PET-MAD-S 1.6 (machine-learned potential) predicts that TaPd2 [C2/m] has an average volume per atom of 15.5 Å³/atom. In experiments on TaPd2 (Immm), the volume is 15.36 Å³/atom (diffraction). PET-MAD-S 1.6+D3(BJ) (machine-learned potential) predicts that CsRbCd2P2 [P4mm] (+1.6% biaxial strain in the (001) plane, other dimensions held) has an E(ε) − E(0) of 3.265 meV/atom and a mean in-plane stress (negative in compression) of 1.104 GPa. HSE03 gives CaNiAsN [P4/nmm] a calculated electronic band gap of 0.00 eV. PBEsol predicts that cobalt monoselenide [P6_3/mmc] has a c13 of 111.6 GPa, a c33 of 257.6 GPa, a c44 of 37.41 GPa, a Hill-averaged Poisson ratio of 0.359, a speed of sound (longitudinal, polycrystalline) of 5.184 km s⁻¹ and a polycrystalline transverse sound velocity of 2.428 km s⁻¹. MACE-MPA-0 (machine-learned potential) predicts that AuGeAs2 [C2/m] (+2% isotropic strain within the (100) plane) has a min. optical phonon freq. at Γ (imag. as negative) of 51.27 cm⁻¹. r2SCAN predicts that Li2Tl2STe3 [C2] (+0.5% biaxial strain in the (001) plane) has a min. optical phonon freq. at Γ (imag. as negative) of 39.63 cm⁻¹. AM05 predicts that MgAg2PbS4 [P-42m] has an average volume per atom of 24.6 Å³/atom. HSE06+D3(BJ) gives selenium(IV) fluoride [P2_1] (remark: doubtful: this method may have relaxed the cell to another structure than the given one) an average volume per atom of 17.0 Å³/atom.